{"formula": "Hf2Ti4In2C", "sg": "I4/mmm", "xc": "HSE06 hybrid DFT", "calculated band gap [eV]": 0.0}
{"formula": "HfTa2Ge2", "sg": "P4/mbm", "xc": "HSE06 hybrid DFT", "calculated band gap [eV]": 0.0}
{"formula": "ordered Hg0.25Zn0.75Se", "sg": "P3m1", "case": "(11-20)-oriented surface, 8.1 Å slab", "xc": "N12", "calculated band gap [eV]": 1.6}
{"formula": "CaCuBi", "case": "film with its surfaces parallel to the (110) planes, ~9 Å thick, outermost Ca replaced by Mg", "xc": "HSE06 hybrid DFT", "calculated band gap [eV]": 0.3}
{"formula": "CBiO3", "sg": "R-3m", "case": "ultrathin sheet, 1-layer slab", "xc": "rVV10", "calculated band gap [eV]": 2.3}
{"formula": "rock-salt potassium bromide", "case": "(0 0 1)-oriented surface, 13.1 Å slab", "xc": "GW (G₀W₀@r2SCAN)", "remark": "doubtful", "calculated band gap [eV]": 7.5, "experimental value": "bulk KBr (Fm-3m): band gap = 7.4 eV"}
{"formula": "CaFe2Si2", "sg": "Fmmm", "xc": "HSE06 hybrid DFT", "remark": "doubtful: the cell isn't fully relaxed", "calculated band gap [eV]": 0.0}
{"formula": "CaNi2Ga2", "sg": "Fmmm", "xc": "HSE06 hybrid DFT", "calculated band gap [eV]": 0.0}
{"formula": "Li5AgO4", "sg": "C2/m", "xc": "DFT (PBEsol)", "remark": "doubtful: two programs disagree under PBEsol", "calculated band gap [eV]": 1.4}
{"formula": "NiCu3Al3", "sg": "R3m", "case": "(11-20)-oriented surface, 6.7 Å slab", "xc": "HSEsol", "calculated band gap [eV]": 0.0}
{"formula": "MgHfZn", "case": "film with its surfaces parallel to the (100) planes, ~8 Å thick, outermost Mg replaced by Cd", "xc": "DFT (PBEsol)", "calculated band gap [eV]": 0.0}
{"formula": "Ta3RhPt2", "sg": "P4/mmm", "xc": "optB86b-vdW", "calculated band gap [eV]": 0.0}